Calculated properties

When Al3GaN4 (space group Pm) (uniaxially strained by -1% along [100]) is calculated with PBE0@PBE, the calculated band-gap energy is 5.37 eV. As measured, Al3GaN4 (alloy, P63mc) has a band gap of 5.2 eV (film, doped, 295 K, photoluminescence).
When CrCa2O3F (space group P4/nmm) is calculated with PBE+U, the mean atomic volume is 12.9 Å³ per atom.
When RuO4 (space group C2/c) (+0.75% biaxial strain parallel to (100)) is calculated with DFT (LDA), the conduction-band effective mass is 2.93 m0.
When Ti2WTaSi4 (space group Pmm2) (+2% biaxial strain parallel to (100)) is calculated with DFT-PBEsol, the density of states within about 0.2 eV of the Fermi energy is 0.505 states/eV per atom, the E_strained − E_unstrained is 8.292 meV atom⁻¹ and the half-trace of the in-plane stress tensor (compression negative) is 3.941 GPa.
We ran PBE+D3(BJ) on Pt4S3Se3Te2 (space group Pm) and found that its density of states within about 0.4 eV of the Fermi energy is 0.256 states/eV per atom.
We ran DFT-PBE on MnFeSSe (space group R3m) (+2.4% biaxial strain parallel to (10-10)) (remark: doubtful) and found that its density of states within about 0.2 eV of the Fermi energy is 0.462 states/eV per atom and its near-E_F spin polarization is 60.77 %.
When Ca5Ge3H (space group I4/mcm) is calculated with DFT-PBE (remark: doubtful), the density of states within about 0.4 eV of the Fermi energy is 0.429 states/eV per atom.
We ran DFT-PBEsol on TaTiO4 (space group P-4m2) and found that its net spin moment is 0.15 Bohr magnetons per atom.